DFT-LDA predicts that hexagonal InTe (P63/mmc) has a K0 of 24 GPa. Measurements on InTe (I4/mcm) find a bulk modulus of 28.7 GPa (high-pressure diffraction). DFT (PBEsol) gives tetragonal AlBi2Ga (P-4m2) a K0 of 42 GPa. SevenNet-l3i5 (machine-learned potential) gives orthorhombic Ge7Sn3 (Imm2) a K0 of 54 GPa. EAM (force field) predicts that W3Pt (Pm-3m) has a K0 of 173 GPa. PET-MAD-S 1.6 (machine-learned potential) gives orthorhombic AuCu3Sn4 (Pmma) a K0 of 82 GPa. DFT (PBEsol) predicts that wurtzite GeSi (P63mc) has a K0 of 81 GPa. DFT (PBEsol) predicts that cubic PbS (Fm-3m) (on the lattice of PbSe) has a K0 of 38 GPa. Experimentally, unstrained PbS (alpha, rock salt (B1), Fm-3m) has a bulk modulus of 51 GPa (angle-dispersive powder XRD in DAC). DFT (PBE) predicts that rock-salt CTi (Fm-3m) has a K0 of 252 GPa. Experiment gives CTi (Fm-3m) a bulk modulus of 240 GPa. PET-OMat-S (machine-learned potential) gives geikielite (MgO3Ti) a K0 of 159 GPa. When MgO3Ti (R-3) is measured, the bulk modulus is 161 GPa (single crystal, high-pressure single-crystal X-ray diffraction). CHGNet 0.3.0 (machine-learned potential) predicts that tetragonal Ba2FeO6V (P4/mmm) has a K0 of 128 GPa. MACE-MPA-0 (machine-learned potential) gives orthorhombic F8FeMg3 (Cmmm) a K0 of 87 GPa. DFT (r2SCAN) gives tetragonal As2Li5NZr (P4/mmm) a K0 of 66 GPa. Stillinger-Weber (force field) predicts that Cd4HgZnS6 (Cm) has a K0 of 64 GPa. PET-MAD-S 1.6+D3(BJ) (machine-learned potential) gives rhombohedral BiS3Sb (R3m) a K0 of 40 GPa. DFT (PBEsol) gives GaN a K0 of 189 GPa. As measured, GaN (P63mc) has a bulk modulus of 202.4 GPa (experimental value quoted from Tsuchiya et al.). PET-OMat-S (machine-learned potential) gives B20 CoSi (P213) a K0 of 218 GPa. In the lab, it shows a bulk modulus of 207 GPa. GFN1-xTB (tight binding) gives hexagonal B6N5P (P-6m2) a K0 of 119 GPa. SevenNet-l3i5 (machine-learned potential) predicts that monoclinic N5Nb3Ta2 (C2/m) has a K0 of 277 GPa. MACE-MPA-0 (machine-learned potential) predicts that trigonal AlAs2Ga2N2Sb (P3m1) has a K0 of 61 GPa. r2SCAN+SOC gives monoclinic Hg2Te3Zn (C2) a K0 of 21 GPa. PET-OMat-S (machine-learned potential) gives RuCo2NiSi8 (R3m) a K0 of 150 GPa. PET-OMAD-S (machine-learned potential) gives trigonal Br2Ca6ClSb3 (P31m) a K0 of 30 GPa. DFT (PBE) gives hexagonal NTa (P-6m2) (on the lattice of WN) a K0 of 420 GPa. Experimentally, NTa (P-6m2) has a bulk modulus of 351 GPa (powder, in situ high-pressure X-ray diffraction). PET-MAD-S 1.6 (machine-learned potential) predicts that Y3Sc4N7 (R-3m) (R-3m order with 43% unlike pairs) has a K0 of 166 GPa.